crystal	space group	functional	remark	result	experiment
K3Mo10O30	C2/m, #12	HSE06+D3	-	lattice constant a 18.202 Å; lattice constant b 7.475 Å; lattice constant c 9.860 Å; cell angle β 118.32 degrees	-
SrMgSnSe4	Fdd2	AM05	-	lattice constant a 21.768 Å; lattice constant b 22.066 Å; lattice constant c 13.396 Å	a = 21.76, b = 21.858, c = 13.406 Å (293 K, diffraction, on the paper's own axes)
Rb2CuCl4	Cmce	PBE	in its own antiferromagnetic order	net moment 0.00 μB/atom	-
zinc-blende InAs	F-43m	PBE0	without LO-TO splitting	top optical phonon 215 cm-1	highest zone-centre phonon = 221.8 cm⁻¹ (polycrystal, 295 K, micro-Raman)